Formula; Symmetry; Case; expt.; Functional; Remark; Result
cubic CoZn; Pm-3m; -; -; AM05; -; bulk modulus 204 GPa
hexagonal RbCuTe; P63/mmc; -; -; r2SCAN; without LO-TO splitting; top optical phonon 175 cm⁻¹
rhombohedral Cd2SSe; R3m; biaxially strained by +3% in the (0001) plane, cell otherwise fixed; -; HSEsol; -; calculated band gap 1.39 eV
tetragonal Ba2Sr2Cu; P4/mmm; -; -; r2SCAN; -; "lattice constant a 6.271 Å; lattice constant c 6.407 Å; density 3.384 g/cm³; mean distance to the nearest neighbour 3.409 Å"
hexagonal chromium disilicide; -; biaxially strained by -3% in the (0001) plane; unstrained CrSi2 (P6422): volume 12.02 Å³/atom (diffraction); r2SCAN; -; volume 11.1 Å³ per atom
rhombohedral Nb2Si3C5; R3m; -; -; HSE06; -; volume 11.8 Å³ per atom
monoclinic TeCl3; Cm; P = 6 GPa; -; HSE06+D3; -; calculated smallest direct gap 3.718 eV
orthorhombic GaAl4PAs4; Imm2; -; -; HSE06; -; "calculated smallest direct gap 2.199 eV; hole mass (harmonic mean over directions) 0.252 m_e; shear modulus (Hill average) 46.29 GPa; Young's modulus (Hill average) 115.9 GPa; Poisson's ratio (Hill average) 0.252; Vickers hardness (empirical estimate) 6.989 GPa"
hexagonal SiGe; P-6m2; biaxially strained by +1% in the (0001) plane, cell otherwise fixed; Si0.5Ge0.5 (alloy, amorphous): optical gap 1.43 eV (film, hydrogenated a-Si,Ge:H, about 50 at.% Ge, magnetron sputtered, Tauc plot); HSE06; -; calculated band gap 0.98 eV
rhombohedral In3Ga2P3Sb2; R3m; -; -; MS-PBEl; doubtful: it includes the strain energy of another functional's geometry; energy of formation -0.11 eV per atom
AlB2-type CaSi2; P6/mmm; at 10 GPa; -; r2SCAN; -; lowest optical phonon at the zone centre (negative if imaginary) 82.59 cm⁻¹
rhombohedral BaCa2I6; R-3m; -; -; rVV10; -; energy of formation -2.00 eV per atom
triclinic CdGaAlSSe3; P1; biaxially strained by +2% in the (001) plane; -; HSE06; -; "calculated smallest direct gap 2.829 eV; energy relative to the unstrained cell 2.706 meV/atom; mean in-plane stress, positive in tension 0.833 GPa"
monoclinic In3AlN3As; Cm; fixed Ga3AlN3As cell; -; PBEsol; -; density of states within about 0.2 eV of the Fermi level 0.112 states/eV per atom
monoclinic Ba4SbICl4; Cm; under uniaxial strain of +1% in the [010] direction; -; PBEsol; -; calculated smallest direct gap 1.631 eV
hexagonal HfAl2; P6/mmm; -; -; PBEsol; -; bulk modulus 117 GPa